Calculations on ThCr2Si2-type PuCo2Si2 with r2SCAN yield a L* of 76, a CIELAB a* (+ red, − green) of 4, a CIELAB b* (+ yellow, − blue) of 3 and a C* (CIELAB color) of 5.
Calculations on Mn2FeCo2IrAl2 (P-4m2) with r2SCAN yield a shear modulus μ of 104 GPa, a modulus of elasticity of 257 GPa, a Poisson coefficient of 0.24, a crystal density of 8.86 g/cm3, a bulk modulus of 162 GPa and a universal anisotropy of 0.99.
With r2SCAN, we obtain for DyMo6S8 (R-3) a shear modulus μ of 47.8 GPa, a modulus of elasticity of 123 GPa, a Poisson coefficient of 0.29, a crystal density of 6.07 g/cm3, a bulk modulus of 91.7 GPa and a universal anisotropy of 1.2.
With r2SCAN, we obtain for Zr4PS5 (C2/m) an imaginary part of the interband dielectric function at 3 eV of 7.6 and an imaginary part of the interband dielectric function at 5 eV of 6.9.
With r2SCAN, we obtain for PdAu2Sn2 (C2/c) an unscreened free-carrier plasma energy ħω_p of 5.48 eV, a lowest bare plasma energy over all polarisations of 4.83 eV, a position of the lowest plasmon resonance of 12.13 eV, a localized surface plasmon resonance quality factor −ε_1/ε_2 at 633 nm of 0.59, a solar absorptance of an opaque sample of 28 % and a daylight transmission at 10 nm thickness of 18 %.
With r2SCAN, we obtain for EuCd(OH)2Cl2 (P3m1) a Eu 5d orbital occupancy per atom of 0.9, a centroid of the occupied Eu 5d PDOS (E_F = 0) of -5.87 eV, a Eu 4f orbital occupancy per atom of 6.9, a centroid of the occupied Eu 4f PDOS (E_F = 0) of -0.25 eV, a Cd 4d orbital occupancy per atom of 10 and a centroid of the occupied Cd 4d PDOS (E_F = 0) of -9.99 eV.
With r2SCAN, we obtain for HfZrNiSi2 (C2/m) a reflectivity at 450 nm of 44 %, a reflectivity at 550 nm of 48 %, a reflectivity at 633 nm of 53 % and a reflectivity at 650 nm of 53 %.
With r2SCAN, we obtain for Ba5AgGa2 (I4/mcm) a smallest gallium–gallium separation d_min of 2.51 Å, a distance between the nearest barium and gallium atoms of 3.50 Å and a distance between the nearest barium and silver atoms of 3.70 Å.
With r2SCAN+rVV10, we obtain for CsNa2SbS4 (I-42m) a theoretical minimum direct energy gap of 2.77 eV and a bandgap calculated with spin–orbit coupling (SOC) of 2.76 eV.
As measured, NdPt (Pnma) has a formation enthalpy of -208.8 kJ/mol (direct synthesis calorimetry at 1477 K). Calculations on NdPt (Pnma) with r2SCAN yield a ΔH_f of -1.3 eV atom⁻¹.
With r2SCAN, we obtain for Ba2RhIrIn4 (Amm2) an unscreened free-carrier plasma energy ħω_p of 3.67 eV, a lowest bare plasma energy over all polarisations of 2.73 eV, a position of the lowest plasmon resonance of 10.81 eV, a localized surface plasmon resonance quality factor −ε_1/ε_2 at 633 nm of 0.24, a solar absorptance of an opaque sample of 43 % and a daylight transmission at 10 nm thickness of 35 %.
Calculations on Ni2RuIr (I-4m2) with r2SCAN yield a ΔH_f of 0.0 eV atom⁻¹.